Computed values

With rev-vdW-DF2, we obtain for CaSn₂Ge₃Te₆ (Pm) a cell volume per atom of 31 Å3/atom.
With r²SCAN, we obtain for Cs₂LiVO₄ (Pmn2₁) a cell volume per atom of 18 Å3/atom. As measured, Cs2LiVO4 (Cmc21) has a volume of 19.02 Å³/atom (diffraction).
With r²SCAN, we obtain for Li₃Ir₂ (R3̄m) a cell volume per atom of 14 Å3/atom.
Calculations on Ra₃BaI₈ (Pm3̄m) with r2SCAN+rVV10 yield a cell volume per atom of 49 Å3/atom.
With r2SCAN+rVV10, we obtain for alpha-gallium germanium telluride a cell volume per atom of 28 Å3/atom.
Calculations on BaCoTi₂O₆ (Pmmm) with r2SCAN+U yield a cell volume per atom of 13 Å3/atom.
With r²SCAN, we obtain for NaAuPb (F4̄3m) a cell volume per atom of 26 Å3/atom.
Calculations on Ba₃O₂(O₂) (Imm2) with r²SCAN yield a cell volume per atom of 20 Å3/atom.